HSE06 gives ZnSnN2 in Pca2_1 a calculated bandgap energy of 0.77 eV. PET-MAD-S 1.6 (machine-learned potential) predicts that HgSnN2 in R3m has a bulk modulus B0 of 104 GPa. PBE gives PbNbO3 in Pm-3m a mean atomic volume of 13.5 Å³/atom. PBE gives Ru2PS in Pmm2 a calculated bandgap energy of 0.00 eV. PBEsol predicts that CuAu-ordered GaAlN2 in P-4m2 (-1% uniaxial strain along [001]) has a mean atomic volume of 10.9 Å³/atom. PBEsol predicts that HfSi in Fm-3m has a mean atomic volume of 18.7 Å³/atom. In the lab, HfSi (Pnma) shows a volume of 16.97 Å³/atom (diffraction). MEAM (force field) predicts that Fe3Co5 in Amm2 has a bulk modulus B0 of 205 GPa. PBE gives cubic double perovskite Ba2YNbO6 a calculated smallest direct gap of 3.077 eV. Experiment gives Ba2YNbO6 (Fm-3m) a band gap of 3.8 eV (powder, diffuse reflectance). r2SCAN predicts that ordered Ba0.5Sr0.5HfO3 in Fm-3m (-3.6% equibiaxial strain in (001), other strain components zero) has a mean nearest-neighbour (NN) spacing of 2.173 Å, a shortest Ba nearest-neighbour distance of 2.819 Å and a maximum distance from Ba to its first-shell neighbors of 2.872 Å. PBE+SOC predicts that TiRu2Al in P4/mmm has a density of electronic states g(E) within roughly 0.2 eV on either side of the Fermi level of 0.616 states/eV per atom and a mean Fermi speed of 3.803 10⁵ m/s. MACE-MPA-0+D3(BJ) (machine-learned potential) predicts that Mo2S3Se in P-3m1 (+1.5% shear strain between [1-100] and [11-20]) has an energy difference ΔE with respect to the unstrained lattice of 1.357 meV atom⁻¹ and a shear stress σs of 1.578 GPa. r2SCAN gives BaLaFeTiO6 in F-43m a unit-cell edge length a of 7.924 Å, a ρ of 6.354 g/cm^3 and a mean nearest-neighbour (NN) spacing of 2.130 Å. PBEsol gives Au2In3Sb in R3m (biaxially strained by +1% in the (0001) plane) a density of electronic states g(E) within roughly 0.2 eV on either side of the Fermi level of 0.369 states/eV per atom and a half-trace of the in-plane stress tensor (compression negative) of 0.836 GPa. PBE predicts that NaLiSb2F12 in R-3m (+0.8% biaxial strain in the (10-10) plane) has a mean atomic volume of 17.4 Å³/atom. r2SCAN gives CoAl in Pm-3m (lattice parameters set to RuAl values) a net magnetic moment μ of 0.21 μB/atom. PBEsol predicts that NaLaTi2Se6 in Amm2 has a ΔEf of -1.15 eV atom⁻¹. PBEsol predicts that half-Heusler YPtBi (biaxially strained by -3% in the (111) plane) has a unit-cell edge length a of 6.579 Å, a ρ of 11.53 g/cm^3, a mean nearest-neighbour (NN) spacing of 2.822 Å, a shortest Y nearest-neighbour distance of 2.825 Å, a maximum distance from Y to its first-shell neighbors of 2.921 Å and a strain perpendicular to the (111) plane of 2.730 %. Experiment gives unstrained YPtBi (half-Heusler, F-43m) a = 6.65 Å (powder X-ray diffraction). HSE06@PBE gives HfMoO5 in Pmn2_1 a calculated bandgap energy of 2.41 eV. SevenNet-l3i5+D3(BJ) (machine-learned potential) predicts that NaVO2 in R-3m (+3% equibiaxial strain in (001), other strain components zero) (remark: not the ground state; without LO-TO splitting) has a highest-frequency Γ mode without LO–TO splitting of 493 1/cm. PBE predicts that TaHfMoC3 in P3m1 has a calculated bandgap energy of 0.00 eV. AM05 predicts that HfTiZr2Se8 in C222 has a density of electronic states g(E) within roughly 0.4 eV on either side of the Fermi level of 0.282 states/eV per atom. r2SCAN predicts that Sr3HfZr2O9 in P4/mmm has a mean atomic volume of 14.1 Å³/atom. PBE predicts that IrRuSi2 in Pmn2_1 has a ΔEf of -0.65 eV atom⁻¹. PBE predicts that Mn2Ir3Cu3 in P-4m2 (at 15 GPa) has a mean atomic volume of 12.4 Å³/atom. LDA gives ordered Cd0.125Hg0.25Zn0.625Te in Pm a calculated smallest direct gap of 0.456 eV. r2SCAN+rVV10 gives Th2N2BrCl in P21/m (+3% biaxial strain in the (001) plane, other dimensions held) an effective mass of electrons of 0.76 m0. PET-MAD-S 1.6 (machine-learned potential) predicts that C54 TiSi2 in Fddd (+2.4% uniaxial strain along [010]) has an energy difference ΔE with respect to the unstrained lattice of 6.084 meV atom⁻¹ and a uniaxial stress (tension positive) of 5.623 GPa. PET-OMat-S (machine-learned potential) predicts that GeHf5N8 in R-3m has an elastic stiffness constant C44 of 42.47 GPa, a Voigt-Reuss-Hill Poisson ratio ν_VRH of 0.345, a longitudinal acoustic velocity (polycrystalline average) of 5.475 km s⁻¹, a polycrystalline transverse sound velocity of 2.662 km s⁻¹ and a θD from the mean sound velocity of 379.8 K. PBE predicts that FeCo7 in Cmm2 (+2% uniaxial strain parallel to [010]) has a net magnetic moment μ of 1.72 μB/atom. LDA predicts that InVSe4 in P2/m (+4.5% shear, axes [001] and [010]) has a net magnetic moment μ of 0.00 μB/atom. PBE0 gives ZnTe (-0.8% uniaxial strain parallel to [001]) a calculated bandgap energy of 2.48 eV. Experiment gives unstrained ZnTe (F-43m) a band gap of 2.26 eV (298 K). PBEsol gives Sr2RuSnO6 in C2/m (-1% uniaxial strain along [100]) a unit-cell edge length a of 9.625 Å, a cell parameter along the b axis of 5.615 Å, a lattice parameter c of 5.703 Å, a ρ of 6.453 g/cm^3, a mean nearest-neighbour (NN) spacing of 2.091 Å and a shortest Sn nearest-neighbour distance of 2.048 Å.